HSE06 predicts that SnB₂O₃H₂ (P31m) has a calculated band gap of 3.57 eV.
r²SCAN+D3(BJ) gives La2Al3Sn (Pmm2) a calculated band gap of 0.00 eV.
HSE06+D3(BJ) predicts that NiSe2 (P-3m1) (+1.2% biaxial strain in the (0001) plane) has a calculated band gap of 0.00 eV.
HSE06 gives Ga₂MgO₄ (R3m) a calculated band gap of 4.37 eV.
LDA gives Al₂GaScN₄ (P3m1) (+0.5% strain applied along the [0001] axis) a calculated band gap of 2.88 eV.
LDA gives InTlKBr₃ (Imm2) a calculated band gap of 2.00 eV.
AM05 predicts that Pd₂Pt (Cmcm) (-4.5% strain applied along the [001] axis) has a calculated band gap of 0.00 eV.
HISS+SOC predicts that Ir₂Pt (P3̄m1) has a calculated band gap of 0.00 eV.
HSE06 gives full-Heusler TaFe2Al (Fm-3m) a calculated band gap of 1.81 eV.
rSCAN gives NbSrNO₂ (P4mm) a calculated band gap of 2.15 eV. Measurements on NbSrNO2 (alloy, I4/mcm) find a band gap of 1.9 eV (optical absorption edge).
HSE06 predicts that CaYSbS (R3m) (remark: doubtful) has a calculated band gap of 0.20 eV.
AM05 predicts that BiAg₅F₈ (C2/m) has a calculated band gap of 1.39 eV.